Volume: theory against experiment

C18H18O6Zn (C2): calculated: r2SCAN+rVV10 9.14 Å³/atom | expt.: 9.98 Å³/atom (299 K, diffraction)
CeNiGe2 (Cmcm): calculated: r2SCAN 18.67 Å³/atom | expt.: 18.65 Å³/atom (diffraction)
LiDyP4O12 (C2/c): calculated: r2SCAN 12.23 Å³/atom | expt.: 12.28 Å³/atom (295 K, diffraction)
SrFe3O(PO4)3 (P21/m): calculated: r2SCAN+U 12.35 Å³/atom | expt.: 12.16 Å³/atom (diffraction)
α-Bi2Mo3O12: calculated: vdW-DF-cx 13.86 Å³/atom; HSE06 14.55 Å³/atom; LDA 13.25 Å³/atom; PBE0 14.52 Å³/atom; HSEsol 13.75 Å³/atom | expt.: 13.99 Å³/atom (diffraction)
ilmenite-type MgGeO3 (R-3): calculated: PBEsol 9.778 Å³/atom; LDA 9.504 Å³/atom; HSE06 9.671 Å³/atom; r2SCAN 9.696 Å³/atom; PBE 10.09 Å³/atom | expt.: 9.67 Å³/atom (diffraction)
Sr2(VO)3(SeO3)5 (Pnma): calculated: PBEsol 14.21 Å³/atom; PBE0 14.8 Å³/atom; PBE 15.29 Å³/atom; LDA 13.33 Å³/atom; HSE06 14.83 Å³/atom | expt.: 14.57 Å³/atom (293 K, diffraction)
C5H12ClN (P21/c): calculated: r2SCAN+rVV10 8.69 Å³/atom | expt.: 9.21 Å³/atom (173 K, diffraction)